Simulation summary

compound  symmetry  case  theory  remark  result  observed
Hf3SnO8  Amm2  -  HSE06@PBE  -  computed band gap 4.40 eV  -
Cr2AlAs  P21  +1.5% biaxial strain in the (100) plane  rSCAN  -  density of states within about 0.2 eV of the Fermi level 0.737 states/eV per atom; spin polarisation near the Fermi level 4.40 %; largest spin moment on one atom 2.032 μB  -
TaTiS4  P-3m1, no. 164  -  rVV10  -  density of states within about 0.2 eV of the Fermi level 0.365 states/eV per atom  -
TiZr2HfO8  C222, no. 21  +0.8% uniaxial strain along [001]  PBEsol  -  volume 13.4 Å³/atom  -
Hf7ZrC8  C2/m  at 10 GPa  PBE  -  density of states within about 0.4 eV of the Fermi level 0.140 states/eV per atom  -
Zn3STe2  C222, no. 21  +2.4% biaxial strain in the (001) plane, other dimensions held  MACE-MPA-0 (machine-learned potential)  -  energy relative to the unstrained cell 9.484 meV/atom; mean in-plane stress, positive in tension 2.284 GPa  -
Cu2SrB2O6  I4/mcm, no. 140  -  LAK  not the ground state  computed band gap 1.27 eV  -
ZnCoTe2  R3m, no. 160  -3% uniaxial strain along [1-100]  PBEsol  -  net moment 0.37 μB/atom  -
Sc2GeSiO7  Cm, no. 8  -  SevenNet-l3i5 (machine-learned potential)  -  bulk modulus 147 GPa  -
Föppl-structure dilithium peroxide  -  -  GW (G₀W₀@PBE)  doubtful: the pseudopotential, basis or grid may have caused an error  computed smallest direct gap 5.323 eV  optical gap = 3.0 eV (powder, 295 K, UV/Vis diffuse reflectance)
Nb2TaCN2  Immm, no. 71  -  MACE-MPA-0 (machine-learned potential)  -  volume 11.1 Å³/atom  -
TaCrC2  P4/mmm  at 5 GPa  PBE  -  net moment 0.51 μB/atom  -
NbTe2 (niobium(IV) telluride)  -  two-dimensional crystal  AM05  -  work function 5.03 eV  -
Mg2Hg2STe3  Pmm2  -  PET-OMat-S (machine-learned potential)  without LO-TO splitting  top optical phonon 326 cm-1  -
AgCuO  Cmme  +3.6% uniaxial strain along [001], other dimensions held  PBE  doubtful  uniaxial stress, positive in tension 2.347 GPa  -
LiH2N  P-421m, no. 113  -  vdW-DF-C09  -  energy of formation -0.66 eV/atom  LiH2N (tetragonal, I-4): formation enthalpy = -182 kJ/mol, or -0.472 eV/atom (298 K)
InCuCo  P3m1, no. 156  -1% biaxial strain in the (0001) plane  LDA  -  density of states within about 0.2 eV of the Fermi level 0.723 states/eV per atom; energy relative to the unstrained cell 3.021 meV/atom; mean in-plane stress, positive in tension -3.511 GPa  -
CaF2 (calcium difluoride)  Fm-3m, no. 225  -  rSCAN  -  computed smallest direct gap 8.311 eV  smallest direct gap = 12.1 eV (far-UV reflectance)
ZrHf3S5Se3  Pm, no. 6  +1.5% uniaxial strain along [100]  PBE+D3(BJ)  -  volume 22.8 Å³/atom  -
NbWTa  Amm2, no. 38  -  r2SCAN  -  computed band gap 0.00 eV  -
RbN2  I4/mmm, no. 139  +1.5% biaxial strain in the (100) plane, other dimensions held  PET-OMat-S (machine-learned potential)  -  energy relative to the unstrained cell 1.864 meV/atom; mean in-plane stress, positive in tension 0.802 GPa  -
ZrSSe  -  two-dimensional crystal  r2SCAN  doubtful  ionization energy 6.21 eV  -
SnMo3S8  -  two-dimensional crystal  PBE+D3(BJ)  -  energy of formation -0.55 eV/atom  -
α-cristobalite silicon dioxide  P41212, no. 92  -  PBEsol  -  lattice constant a 5.046 Å; lattice constant c 7.036 Å; density 2.227 g/cm³; mean distance to the nearest neighbour 1.620 Å; shortest distance from Si to its first shell of neighbours 1.620 Å; longest distance from Si to its first shell of neighbours 1.620 Å  a = 4.972, c = 6.922 Å (α-cristobalite), density = 2.3 g/cm³ (cristobalite, listed as specific gravity)